Simulation summary

| Crystal | Space group | Case | Functional | Remark | Result | experimental value |
|---|---|---|---|---|---|---|
| ErNbRu₂ | Fm3̄m | - | r2SCAN | 4f moments left out | net spin moment 0.00 μB per atom | - |
| Lu2Y | P6/mmm | - | r2SCAN, from the Fermi surface | - | mean plasma frequency 1.83 eV | - |
| antimony(III) oxyfluoride | P2₁/c | - | r2SCAN+D4 | - | calculated minimum direct band gap 3.74 eV | - |
| BaScSi | P4/nmm | - | r2SCAN+rVV10 | - | modulus of elasticity in shear 19 GPa; E 50 GPa | - |
| Co₂FeGa | Fm3̄m | - | r2SCAN+DMFT at 600 K with a fixed double counting, paramagnetic, with an assumed rate for phonons | - | ρ_DMFT(600 K) 201 micro-ohm cm; paramagnetic DMFT Seebeck coefficient at 600 K -18 μV K⁻¹ | - |
| Li₂GaGeO₃N | Pmn2₁ | - | HSE06 | - | E_form -1.57 eV/atom | - |
| CuMg₃O₄ | I4/mmm | - | r2SCAN+U+rVV10 | - | bulk modulus B 173 GPa | - |
| LiAgTiO₃ | R3c | - | HSE06 | - | calculated minimum direct band gap 3.92 eV; calculated band gap including spin-orbit coupling 3.75 eV; calculated density 5.30 g cm⁻³; E_compound − E_competing phases 275 meV per atom | - |
| HgIn | I4₁md | - | r2SCAN | - | middle principal plasma frequency normalised by the highest 0.86; solar absorptance α_s (flat surface) 19 %; visible light transmittance of a film 10 nm thick 17 %; plasmonic figure of merit −ε′/ε″ at 633 nm 1.20; optical reflectivity at a wavelength of 633 nm 80 %; polarization-dependent reflectance difference (633 nm) 6 points | - |
| In4SeS4 | C2/m | - | r2SCAN+rVV10 | - | E_form -0.66 eV/atom | - |
| SnIrO₄ | Cmmm | - | r2SCAN | - | volume per atom 11.5 A^3/atom | - |
| 6H-gallium nitride | P6₃mc | - | HSE06 | - | calculated minimum direct band gap 3.06 eV | GaN (wurtzite, P63mc): band gap = 3.5 eV (300 K) |
| PtGe2S | P21/c | - | HSE06 | - | calculated band gap E_g 0.00 eV | - |
| YbPdSn₂ | Cmcm | - | r2SCAN | - | volume per atom 22.6 A^3/atom | volume = 22.63 Å³/atom (diffraction) |
| calcium peroxide | C2/c | - | r2SCAN+rVV10 | - | E_form -2.22 eV/atom | CaO2 (tetragonal, I4/mmm): formation enthalpy = -659 kJ/mol, or -2.28 eV/atom |
| Ga₄GeTe₂Se₂ | C2 | - | r2SCANh | - | calculated band gap E_g 1.87 eV | - |
| Sc₂VB₄N | R3̄m | spin-orbit: if heavy | r2SCAN | - | ρ(300 K) for 8 nm × 8 nm wire (r2SCAN, SOC-corrected where applicable) 26.6 micro-ohm cm | - |
| NiPt₃S₄ | P4₂/m | - | HSE06 | - | calculated band gap E_g 1.41 eV | - |
| ZnAl₂GeN₄ | I4̄ | - | r2SCAN | - | E_form -0.96 eV/atom | - |
| TbNi₄Au | F4̄3m | - | r2SCAN | - | middle principal plasma frequency normalised by the highest 1; solar absorptance α_s (flat surface) 37 %; visible light transmittance of a film 10 nm thick 21 %; plasmonic figure of merit −ε′/ε″ at 633 nm 0.37; optical reflectivity at a wavelength of 633 nm 65 %; polarization-dependent reflectance difference (633 nm) 0 points | - |
| PdPb₂Bi₂ | P4/nmm | - | PBEsol | - | Allen–Dynes logarithmic average frequency 5.5 meV; London penetration depth λ_L in the clean limit 43 nm; clean-limit coherence length 170 nm; relative width of the superconducting gap distribution on the Fermi surface 28 %; λ × mean-squared phonon energy 44 meV² | - |
| ScZr | P6̄m2 | - | r2SCAN | - | spin polarization of the current (negative for minority spin) -22 %; smallest principal plasma frequency 3.20 eV; largest plasma energy ħω_p along any direction 3.38 eV; bulk resistivity times mean free path, ρ_0λ 14.0 10⁻¹⁶ Ω m²; best-axis resistivity scaling figure of merit ρ_0 × λ 13.7 10⁻¹⁶ Ω m²; resistivity × electron MFP, worst axis 14.5 10⁻¹⁶ Ω m² | - |
| Cs₂CuTaSe₄ | Fddd | - | HSE06 | - | calculated band gap E_g 2.89 eV | - |
| Sc₂MgAl₅ | P4/mmm | - | r2SCAN+rVV10 | - | volume per atom 17.7 A^3/atom | - |